Pb2OS (P-4m2, tetragonal); HSE06@PBE; calculated smallest direct gap: 1.109 eV
potassium niobium oxide (Amm2, orthorhombic), initial space group Amm2; HSE06@PBE; calculated smallest direct gap: 4.650 eV
Sr2ZnTeO6 (C2/m); PBE0@PBE; calculated smallest direct gap: 3.968 eV [measured: band gap = 4.14 eV (powder, 298 K, diffuse reflectance)]
ZnIn2S4 (Fd-3m), on the lattice of NiIn2S4; r2SCAN meta-GGA; calculated smallest direct gap: 2.223 eV [measured: unstrained ZnIn2S4 (hexagonal, P63mc): band gap = 2.4 eV (powder, UV-vis diffuse reflectance)]
Al7P4As3 (R3m, rhombohedral), R3m ordering, 43% unlike pairs; DFT-LDA; calculated smallest direct gap: 2.110 eV
LuYAl2O6 (R32, rhombohedral); GGA-PBEsol; calculated smallest direct gap: 5.321 eV
rock-salt magnesium sulphide, biaxially strained by +3% in the (001) plane, cell otherwise fixed; HSE06@PBE; calculated smallest direct gap: 4.217 eV
K3TaNb2O9 (Cm), -1% biaxial strain in the (100) plane; GGA-PBEsol; calculated smallest direct gap: 2.377 eV
CsRbPb2I6 (P4/mmm, tetragonal); HSE06@PBE; calculated smallest direct gap: 1.606 eV
magnesium tetrahydroaluminate, ultrathin sheet, both in-plane lattice constants changed by +1%; LAK; calculated smallest direct gap: 5.374 eV
HfSiC2 (R3m, rhombohedral), +1.12% shear deformation between [11-20] and [1-100]; HSE06@PBE; calculated smallest direct gap: 2.131 eV
GeSi7 (P-4m2, tetragonal), biaxially strained by -3% in the (001) plane, cell otherwise fixed; PBE0; calculated smallest direct gap: 1.988 eV